Simulation summary

## α-LiAlO2 (space group R-3m), +1% biaxial strain in the (11-20) plane, other dimensions held
LDA results
remark: without LO-TO splitting
highest zone-center phonon frequency: 719 cm-1

## rutile MgF2
PBE results
remark: without LO-TO splitting
highest zone-center phonon frequency: 494 cm-1
lab value: highest zone-centre phonon 511.2 cm⁻¹ (rutile, single crystal, 300 K, Raman spectroscopy)

## LiZnPSe4 (space group I-4)
PBEsol results
remark: without LO-TO splitting
highest zone-center phonon frequency: 428 cm-1

## trigonal ordered Cd0.5Hg0.5Te (space group P3m1, no. 156)
PBEsol results
remark: without LO-TO splitting
highest zone-center phonon frequency: 143 cm-1

## trigonal ordered Cd0.5Zn0.5Se (space group P3m1, no. 156), at 6 GPa
PBEsol results
remark: without LO-TO splitting
highest zone-center phonon frequency: 241 cm-1

## tetragonal CrRe2O9 (space group P4/mmm, no. 123)
MACE-MPA-0 (machine-learned potential) results
remark: without LO-TO splitting
highest zone-center phonon frequency: 846 cm-1

## tetragonal Li2VSbO6 (space group P4/m, no. 83)
PET-OMat-S (machine-learned potential) results
remark: without LO-TO splitting
highest zone-center phonon frequency: 882 cm-1

## tetragonal Sr2ZrPbO6 (space group P4/mmm, no. 123)
SevenNet-l3i5 (machine-learned potential) results
remark: without LO-TO splitting
highest zone-center phonon frequency: 692 cm-1